Computed values

According to PET-OMAD-S (machine-learned potential), SnSb (space group P4/mmm) has a volume of 28.2 Å³ per atom. In experiments on SnSb (Fm-3m), the volume is 28.79 Å³/atom (diffraction).
At the LDA level, Cu4InGa3O8 (space group #164) shows a volume of 11.4 Å³ per atom.
At the PBEsol level, LaPt5 (space group P6/mmm) (+0.8% uniaxial strain along [1-100]) shows a volume of 18.4 Å³ per atom. Measurements on unstrained LaPt5 (P6/mmm) find a volume of 18.42 Å³/atom (diffraction).
According to PBE, Y9Sc2InN12 (space group #12) has a volume of 14.1 Å³ per atom.
According to r2SCAN, tin dioxide (space group #180) has a volume of 22.7 Å³ per atom. When SnO2 (P42/mnm) is measured, the volume is 11.92 Å³/atom (diffraction).
According to PBEsol, Li2ClBr (space group #156) has a volume of 22.3 Å³ per atom.
At the LDA level, rhombohedral graphite (carbon) (space group #166) shows a volume of 8.5 Å³ per atom. In the lab, it shows a volume of 8.74 Å³/atom (diffraction).
According to LDA, Mg2ZnCl6 (space group C2/m) (-1% biaxial strain in the (100) plane) has a volume of 20.3 Å³ per atom.
At the MACE-MPA-0 (machine-learned potential) level, Fe3NiB4 (space group #44) (-1% uniaxial strain along [001]) shows a volume of 7.8 Å³ per atom.
According to MACE-MPA-0 (machine-learned potential), MnCoPdNi (space group #47) (+1% biaxial strain in the (001) plane) has a volume of 13.0 Å³ per atom.
At the r2SCAN level, Pb4SnS3Se2 (space group #107) shows a volume of 27.5 Å³ per atom.
According to rigid-ion Morse (force field), Ba2SrTi3O9 (space group #35) (remark: doubtful) has a volume of 12.6 Å³ per atom.
At the PBEsol level, GeC3O8 (space group #5) shows a volume of 8.9 Å³ per atom.
According to PBE, cadmium indium selenide (space group #121) (at 3 GPa) has a volume of 27.5 Å³ per atom.
According to PBEsol, TiMoSi4 (space group #13) has a volume of 13.5 Å³ per atom.
According to PBE, Ga3NP2 (space group #156) has a volume of 18.1 Å³ per atom.
According to PBE, silica (space group #139) has a volume of 18.1 Å³ per atom. In experiments on SiO2 (P3221), the volume is 13.03 Å³/atom (diffraction).
According to PET-OMat-S (machine-learned potential), Ni3Fe (space group #166) has a volume of 11.0 Å³ per atom. In the lab, Ni3Fe (Pm-3m) shows a volume of 11.14 Å³/atom (diffraction).
At the r2SCAN+D3(BJ) level, LiI (space group P63mc) shows a volume of 32.0 Å³ per atom. When LiI (Fm-3m) is measured, the volume is 27.00 Å³/atom (diffraction).
At the PBEsol level, HfW2NbC4 (space group #25) shows a volume of 11.1 Å³ per atom.
According to PBE, InGaSb2 (space group #123) has a volume of 26.1 Å³ per atom.
At the GFN1-xTB (tight binding) level, wurtzite gallium nitride (space group #186) (at 16 GPa) shows a volume of 11.5 Å³ per atom. As measured, GaN (P63mc) at ambient pressure has a volume of 11.52 Å³/atom (diffraction).
At the PBE level, GaVC2 (space group #186) shows a volume of 12.5 Å³ per atom.
At the SevenNet-l3i5 (machine-learned potential) level, NbRu2IrO8 (space group #35) (-1% uniaxial strain along [001]) shows a volume of 11.2 Å³ per atom.
At the MACE-MPA-0 (machine-learned potential) level, AlBiFe2O6 (space group #146) shows a volume of 11.5 Å³ per atom.
At the PBEsol level, BaMn2Sb2 (space group #139) shows a volume of 25.3 Å³ per atom.
According to PBE, cubic zirconium carbide has a volume of 13.2 Å³ per atom. In the lab, it shows a volume of 12.98 Å³/atom (298 K, diffraction).
According to PBE+D3(BJ), AlB5N6 (space group #38) has a volume of 9.6 Å³ per atom.
According to PBEsol, Sc2GaN3 (space group #187) has a volume of 12.4 Å³ per atom.
At the PBE level, Al7P3As4 (space group #5) (-1% biaxial strain in the (001) plane) shows a volume of 22.1 Å³ per atom.
At the PET-MAD-S 1.6+D3(BJ) (machine-learned potential) level, rhombohedral antimony selenide shows a volume of 27.1 Å³ per atom. As measured, Sb2Se3 (Pnma) has a volume of 27.09 Å³/atom (diffraction).
At the PET-MAD-S 1.6 (machine-learned potential) level, GaInN2 (space group #166) shows a volume of 11.0 Å³ per atom.